| Formula | Space group | System | Theory | Remark | Result | observed |
|---|---|---|---|---|---|---|
| Al3As2Sb | P3m1 | biaxially strained by +0.5% in the (10-10) plane | DFT (PBEsol) | doubtful | electron effective mass m* 0.10 m₀ | - |
| HfSi3O8 | P3 | at 1.5 GPa | LAK | - | m_h* (harmonic average over directions) 2.270 m₀ | - |
| NbMo | Cmmm | - | r2SCAN+SOC | - | volume 16.7 A^3/atom | - |
| CdHgSeTe | Pmm2 | - | DFT-LDA | - | volume 30.7 A^3/atom | - |
| ScPb2TaO6 | Amm2 | - | DFT-LDA | - | computed energy band gap 2.78 eV | - |
| yttrium tantalate (YTaO4) | P-4m2 | - | WC | doubtful: it includes the strain energy of another functional's geometry | E_form -3.22 eV per atom | YTaO4 (M' monoclinic, P2/c): formation enthalpy -2067 kJ/mol, or -3.571 eV/atom (powder, 298 K, oxide melt solution calorimetry with literature oxide enthalpies) |
| ordered Ga0.25Al0.75As | P2/m | biaxially strained by -1% in the (100) plane | DFT (PBE) | - | computed energy band gap 0.00 eV | unstrained Ga0.25Al0.75As (alloy, F-43m): band gap 2.0 eV (300 K, indirect, Schottky barrier photoresponse) |
| Ga3TeSe2 | Cm | biaxially strained by -3.6% in the (001) plane | PBE+D3(BJ) | - | longest center-to-vertex distance in the Ga coordination polyhedron 2.666 Å; strain along the (001) plane normal 1.451 % | - |
| SnGeSeTe | P4/mmm | - | PET-OMat-S (machine-learned potential) | - | arithmetic mean of the Voigt and Reuss shear moduli 24.67 GPa; E_Hill 62.72 GPa; elastic modulus C11 75.20 GPa; elastic modulus C12 51.25 GPa; elastic modulus C13 6.73 GPa; elastic modulus C33 132.3 GPa | - |
| Ga2AlAsSb2 | P3m1 | biaxially strained by +1.5% in the (0001) plane | r2SCAN meta-GGA | - | computed energy band gap 0.00 eV | - |
| Zn2Sn3O8 | C2/m | at 3 GPa | DFT (PBEsol) | - | lattice parameter a 9.720 Å; cell length b 6.110 Å; cell parameter along the c axis 5.394 Å; ρ_calc 6.469 g/cm³; avg. NN distance r_NN 2.017 Å; minimum first-shell distance around Sn 2.028 Å | - |
| Au5Al | R32 | - | DFT (PBEsol) | - | ρ_calc 16.82 g/cm³; avg. NN distance r_NN 2.852 Å; lattice parameter a 4.953 Å; cell parameter along the c axis 14.10 Å; average distance from the Al site to its 12 nearest neighbors 2.863 Å | - |
| BaSrTiZrO6 | F-43m | biaxially strained by -1.6% in the (001) plane | CHGNet 0.3.0 (machine-learned potential) | - | strain energy per atom 6.582 meV per atom; mean biaxial stress (tension positive) -4.998 GPa | - |
| MnCoNi2 | F-43m | - | DFT (PBE) | - | magnetic moment per atom 1.55 μB/atom | - |
| Ga3P2As | P3m1 | - | PET-OMAD-S (machine-learned potential) | - | bulk modulus K 73 GPa | - |
| In2GaSb3 | Imm2 | +3.6% [100] uniaxial strain | PET-OMat-S (machine-learned potential) | - | strain energy per atom 6.835 meV per atom; tension-positive uniaxial stress 1.791 GPa | - |
| Zn2CrGaO5 | P63/mmc | - | PBE+U | - | magnetic moment per atom 0.33 μB/atom | - |
| ZnMn2Se4 | Fd-3m | - | DFT-LDA | - | near-Fermi-level density of states (DOS, window half-width ≈ 0.4 eV) 0.688 states/eV per atom; spin polarisation near the Fermi level -8.04 %; maximum spin magnetic moment on a single atom 3.152 μ_B | - |
| CaPt2Cd | Fm-3m | - | DFT (PBEsol) | - | E_form -0.49 eV per atom | - |
| Cs4SnS4 | P-43m | - | rSCAN | - | computed minimum direct band gap 2.580 eV | - |
| ZrHf2NbN4 | Cmmm | - | DFT (PBE) | - | volume 11.6 A^3/atom | - |
| FeCoNi6 | P4/mmm | - | MEAM (force field) | - | lowest ω_opt(Γ) (< 0 if imaginary) 145.5 1/cm | - |
| Ge6STe5 | P1 | +1.5% biaxial strain in the (001) plane, other dimensions held | PW91 | - | m_h* (harmonic average over directions) 0.187 m₀ | - |
| Sr2ScS3F | I4mm | - | SevenNet-0 (machine-learned potential) | - | lowest ω_opt(Γ) (< 0 if imaginary) -51.00 1/cm | - |
| Mo3NbS8 | P-6m2 | - | PBE+D3(BJ) | doubtful | near-Fermi-level density of states (DOS, window half-width ≈ 0.4 eV) 0.188 states/eV per atom | - |
| Ti2YScO6 | P3m1 | - | DFT (PBE) | - | E_form -3.06 eV per atom | - |
| CaMg2As2 | P-3m1 | biaxially strained by +0.8% in the (0001) plane | DFT (PBE) | - | volume 24.0 A^3/atom | unstrained CaMg2As2 (P-3m1): volume 23.26 Å³/atom (diffraction) |
| cesium bromide (CsBr) | Fm-3m | constrained to the CsCl lattice | revPBE | doubtful | m_h* (harmonic average over directions) 1.611 m₀ | - |
| beta-quartz silica | - | -0.5% [0001] uniaxial strain | CHGNet 0.3.0 (machine-learned potential) | - | strain energy per atom 0.091 meV per atom; tension-positive uniaxial stress -0.402 GPa | - |
| CdSnO3 | C2/m | +1% biaxial strain in the (010) plane | DFT (PBEsol) | - | longest center-to-vertex distance in the Sn coordination polyhedron 2.216 Å; strain along the (010) plane normal -0.639 % | - |
| ordered W0.75Mo0.25Te2 | P-6m2 | biaxially strained by -3% in the (0001) plane | rev-vdW-DF2 | - | lattice parameter a 3.429 Å; cell parameter along the c axis 28.64 Å; ρ_calc 9.499 g/cm³; avg. NN distance r_NN 2.719 Å; minimum first-shell distance around Te 2.714 Å; longest center-to-vertex distance in the Te coordination polyhedron 2.721 Å | - |
| In2Ga2Al3Sb7 | I-4m2 | - | r2SCAN meta-GGA | - | electron effective mass m* 0.06 m₀ | - |